## MgAg$_2$ [Fd$\bar{3}$m]
EAM (force field) results
atomic volume: 19.5 Å³/atom

## CsRbSnClI$_5$ [Imm2]
r2SCAN results
atomic volume: 43.6 Å³/atom

## Ir$_3$Ni$_2$PtCu$_3$ [P31m]
SCAN results
atomic volume: 12.5 Å³/atom

## 2H-tantalum disulfide
LDA results
atomic volume: 17.8 Å³/atom
experiment: volume 19.18 Å³/atom (diffraction)

## ordered Cs$_{0.5}$Rb$_{0.5}$CdBr$_3$ [Fm$\bar{3}$m]
rev-vdW-DF2 results
atomic volume: 34.0 Å³/atom

## Al$_6$P$_2$As$_3$Sb [Cm]
PET-OMat-S+D3(BJ) (machine-learned potential) results
atomic volume: 22.8 Å³/atom

## GaAlAsP [Pmc21]
PBEsol results
atomic volume: 21.5 Å³/atom

## ordered Hf$_{0.25}$Zr$_{0.75}$PtGe [P$\bar{4}$3m]
PBEsol results
atomic volume: 19.1 Å³/atom

## Pb$_3$SiGe$_2$Sn$_2$ [Fmm2]
PBEsol results
atomic volume: 31.5 Å³/atom

## LiSc$_3$ [Immm]
PBEsol results
atomic volume: 21.8 Å³/atom

## MgCu2 [Fd-3m]
PET-OMat-S (machine-learned potential) results
atomic volume: 14.4 Å³/atom
experiment: volume 14.42 Å³/atom (diffraction)

## TlAsCl$_4$ [Cmmm]
PBEsol results
atomic volume: 29.5 Å³/atom

## rock-salt HfN [Fm-3m]
LDA results
atomic volume: 11.1 Å³/atom
experiment: volume 11.53 Å³/atom (diffraction)

## ordered Sc$_{0.5}$Al$_{0.5}$N [R$\bar{3}$m]
PBE results
atomic volume: 10.0 Å³/atom

## CaGa$_2$As$_2$ [R$\bar{3}$m]
PBE results
atomic volume: 23.7 Å³/atom

## TiMoSi2 [Pmn21]
PET-OMat-S (machine-learned potential) results
atomic volume: 14.5 Å³/atom

## Cr$_2$Se$_2$Te [R3m]
rev-vdW-DF2 results
atomic volume: 21.3 Å³/atom

## B$_4$P$_3$N [Pm$\bar{3}$m]
MACE-MPA-0 (machine-learned potential) results
atomic volume: 9.6 Å³/atom

## Ga$_3$AsP$_2$ [Cmc2$_1$]
PBEsol results
atomic volume: 20.9 Å³/atom

## chalcopyrite MgSiAs2 [I-42d]
PBEsol results
atomic volume: 23.4 Å³/atom

## BiSbTe$_3$ [P2/m]
PBE+D3(BJ) results
atomic volume: 32.8 Å³/atom

## Cd$_3$SeTe$_2$ [P3m1]
bond-order (force field) results
atomic volume: 31.7 Å³/atom

## Zr$_2$TiSi$_3$O$_{12}$ [P2]
PBEsol results
atomic volume: 15.9 Å³/atom

## AlB$_3$N$_4$ [P$\bar{4}$3m]
PET-OMAD-S (machine-learned potential) results
atomic volume: 7.0 Å³/atom

## Li3VO4 [Pmn21]
PBEsol results
atomic volume: 10.5 Å³/atom
experiment: volume 10.65 Å³/atom (diffraction)

## KCdSb [P4/nmm]
PBEsol results
atomic volume: 31.1 Å³/atom

## Ta$_2$VC$_3$ [Immm]
SevenNet-0 (machine-learned potential) results
atomic volume: 10.6 Å³/atom

## VNbO5 [Pmc21]
PBE results
atomic volume: 16.1 Å³/atom

## perovskite europium titanate [Pm$\bar{3}$m]
SevenNet-l3i5 (machine-learned potential) results
atomic volume: 12.2 Å³/atom
experiment: volume 11.91 Å³/atom (diffraction)

## PdAu [P4/nmm]
SevenNet-l3i5 (machine-learned potential) results
atomic volume: 16.7 Å³/atom

## NbMoSe$_4$ [Cm]
PBE+D3(BJ) results
atomic volume: 20.1 Å³/atom

## Al$_3$InBP$_5$ [Cm]
GFN1-xTB (tight binding) results
atomic volume: 20.3 Å³/atom